Simulation summary

When FePtNi₂ in P3m1, #156 is calculated with PBEsol, the calculated band gap is 0.00 eV.
When Pt₃NiGeSi₃ in Pm, #6 (+3% [001] uniaxial strain) is calculated with PET-OMat-S (machine-learned potential), the volume is 15.1 Å³/atom.
When RuCoNi3Al5 in Amm2 (+3% uniaxial strain along [010], other dimensions held) is calculated with PBE, the density of states within about 0.2 eV of the Fermi level is 0.474 states/eV per atom, the spin polarisation near the Fermi level is -7.24 %, the largest spin moment on one atom is 0.655 μB, the energy relative to the unstrained cell is 9.895 meV/atom and the uniaxial stress, positive in tension is 8.450 GPa.
We ran r2SCAN on NbW₂CN₂ in P6̄m2, #187 and found that its volume is 10.5 Å³/atom.
When K₃TaO₈ in I4̄2m, #121 (biaxially strained by +1.6% in the (001) plane, cell otherwise fixed) is calculated with PBE0@PBE, the calculated smallest direct gap is 6.439 eV.
We ran BLYP on NaAgF₂ in P4/mmm, #123 and found that its mean electron mass is 0.47 m_e.
When BaSrZrTiO₆ in I4̄, #82 is calculated with PBEsol, the energy of formation is -3.31 eV/atom.
We ran r2SCAN on PbSnO₂S in P4/mmm, #123 and found that its calculated band gap is 0.00 eV.
When Bi₃AsS₃ in R3m, #160 is calculated with rSCAN, the mean electron mass is 1.05 m_e.
When BaCaHf₂O₆ in P4/mmm, #123 is calculated with r2SCAN, the mean electron mass is 0.49 m_e.
We ran PBEsol on a two-dimensional crystal of SnSSe (strained +1.2% along both in-plane axes) (remark: doubtful) and found that its ionization energy is 6.14 eV.
When Ba2YTaO6 in Fm-3m (+1% uniaxial strain along [110]) is calculated with r2SCAN, the calculated band gap is 3.86 eV. In the lab, unstrained Ba2YTaO6 (Fm-3m) shows a band gap of 4.6 eV (powder, diffuse reflectance).